## Ga$_{2}$NAs in F$\bar{4}$3m
DFT (PBEsol) results
cell volume per atom: 17.0 Å³ per atom

## K$_{4}$AgAuBi$_{2}$ in C2/m
LAK results
hole eff. mass (directional harmonic avg.): 1.253 m_0

## TaNbS$_{2}$Se$_{2}$ in P$\bar{6}$m2
PBE+D3(BJ) results
heat of formation: -0.99 eV per atom

## Mg$_{2}$OsH$_{6}$ in Fm$\bar{3}$m, +2% (111) biaxial strain
SevenNet-0 (machine-learned potential) results
remark: without LO-TO splitting
highest optical phonon frequency at Γ: 2384 cm^-1

## trinickel tetrasulfide (Ni$_{3}$S$_{4}$) in Fd$\bar{3}$m
r2SCAN meta-GGA results
cell volume per atom: 14.8 Å³ per atom
experimental value: volume = 15.10 Å³/atom (diffraction)

## Sn$_{4}$As$_{3}$ in R$\bar{3}$m, +2.4% axial strain in the [1$\bar{1}$00] direction
DFT (PBEsol) results
cell volume per atom: 24.9 Å³ per atom
experimental value: unstrained Sn4As3 (R-3m): volume = 24.76 Å³/atom (diffraction)

## Co$_{5}$Pd$_{3}$ in C2/m, -3% axial strain in the [010] direction
MEAM (force field) results
strain energy per atom: 9.631 meV/atom
applied uniaxial stress (σ > 0 for tension): -8.407 GPa

## Li$_{2}$AgGe in R$\bar{3}$m, under an applied pressure of 3 GPa
r2SCAN meta-GGA results
near-Fermi-level density of states (DOS, window half-width ≈ 0.4 eV): 0.158 states/eV per atom

## PbCdF4 in P4/mmm, -1.5% uniaxial strain along [110]
DFT (PBE) results
mean ε$_{trans}$: 0.427 %

## niobium nitride (NbN) in Fm$\bar{3}$m
DFT-LDA results
near-Fermi-level density of states (DOS, window half-width ≈ 0.2 eV): 0.481 states/eV per atom
Fermi velocity averaged over the Fermi surface: 8.420 10⁵ m/s

## ZrSiC$_{2}$ in P4/mmm
DFT (PBEsol) results
heat of formation: 0.20 eV per atom

## Hf$_{2}$SnO$_{6}$ in Immm
PBE0 results
computed E$_{gap}$: 4.32 eV

## InGa$_{3}$Al$_{2}$P$_{6}$ in R3, +0.5% axial strain in the [1$\bar{1}$00] direction
PET-MAD-S 1.6+D3(BJ) (machine-learned potential) results
cell volume per atom: 21.0 Å³ per atom

## ZrO2 in P42/nmc, at 6 GPa
rigid-ion Morse (force field) results
remark: doubtful
cell volume per atom: 10.8 Å³ per atom
experimental value: ZrO2 (P42/nmc) at ambient pressure: volume = 11.16 Å³/atom (diffraction)

## HZO (HfZrO$_{4}$) in P$\bar{4}$m2
BLYP results
computed direct gap E$_{g}$,dir: 4.176 eV

## InGaO$_{3}$ II, +0.5% axial strain in the [0001] direction
HSE06@PBE results
computed direct gap E$_{g}$,dir: 3.352 eV
experimental value: unstrained InGaO3 (β-Ga2O3 type, C2/m): band gap = 3.3 eV (approximate)

## Sr$_{2}$Co$_{2}$O$_{5}$ in P4/mmm, AFM stacking of FM (100) layers
DFT (PBE) results
ρ$_{calc}$: 5.416 g/cc
average nearest-neighbor distance: 2.016 Å

## PdCd$_{2}$ in I4/mcm
WC results
heat of formation: -0.28 eV per atom

## IrCo$_{2}$Ni in P3m1
LAK results
cell volume per atom: 12.5 Å³ per atom

## PtNiGeSi in P4mm
DFT (PBE) results
Fermi velocity averaged over the Fermi surface: 6.396 10⁵ m/s

## In$_{2}$GaPAs$_{2}$ in P$\bar{4}$m2
DFT (PBEsol) results
VRH shear modulus G: 31.81 GPa
Young's modulus E in the Hill approximation: 81.64 GPa
elastic stiffness coefficient c$_{11}$: 110.8 GPa
elastic stiffness coefficient c$_{12}$: 28.27 GPa
elastic stiffness coefficient c$_{13}$: 48.45 GPa
elastic stiffness coefficient c$_{33}$: 92.51 GPa

## LaYPt$_{4}$Sn$_{4}$ in P4mm
DFT (PBEsol) results
DOS(E$_{F}$): 0.581 states/eV per atom

## Ge$_{2}$SSe in Pmn2$_{1}$
optB88-vdW results
computed direct gap E$_{g}$,dir: 1.173 eV
experimental value: Ge2SSe (alloy, Pnma): smallest direct gap = 1.38 eV (polarised absorption and photoreflectance)

## B2 CaTl
DFT (PBE) results
near-Fermi-level density of states (DOS, window half-width ≈ 0.2 eV): 0.490 states/eV per atom
Fermi velocity averaged over the Fermi surface: 9.065 10⁵ m/s
free-carrier plasma energy averaged over all directions: 6.407 eV
direction-averaged resistivity scaling figure of merit (ρ$_{0λ}$): 11.71 10⁻¹⁶ Ω m²